DFT results

[PBEsol] HfPtSi (Pnma), (001) surface, 11.2 Å film: vacuum work function = 4.17 eV
[r2SCAN] CuAl2-type In2Ag(1 0 1) surface, 4.4 Å thick film: vacuum work function = 4.12 eV
[WC] PtRhO4(0 1 0) surface (Cmmm), 12.8 Å thick film: vacuum work function = 6.76 eV
[r2SCAN] Ni2CoSi6(1 0 0) surface (Immm), 3.8 Å thick film: vacuum work function = 4.71 eV
[LDA] NbTaCN(0 1 0) surface (Cm), 7.5 Å thick film: vacuum work function = 4.06 eV
[vdW-DF-cx] NiPtCo(0 1 0) surface (Imm2), 3.6 Å thick film: vacuum work function = 4.84 eV
[PBE] rutile MoO2(0 0 1) surface, 8.0 Å thick film: vacuum work function = 4.03 eV; vs measured: MoO2 (P21/c): work function = 5.9 eV (photoemission spectroscopy)
[PBEsol] B2 NiAl (Pm-3m), (110) surface, 6.1 Å film: vacuum work function = 4.78 eV; vs measured: work function = 4.8 eV (single crystal, (110) face)
[PBEsol] HfSeTe, neutral Te antisite on the Se site in a sheet, cell size N_atoms = 36: vacuum work function = 4.82 eV
[r2SCAN] MgCuAl2 (Cmcm), (001) surface, 14.2 Å film: vacuum work function = 4.33 eV
[optB88-vdW] NbSiC2, (11-20)-oriented film, thickness ≈ 8 Å, Ti substituted for the outermost Nb: vacuum work function = 3.97 eV
[RPBE] WSi2, (0001)-oriented film, thickness ≈ 9 Å, As substituted for the outermost Si: vacuum work function = 4.04 eV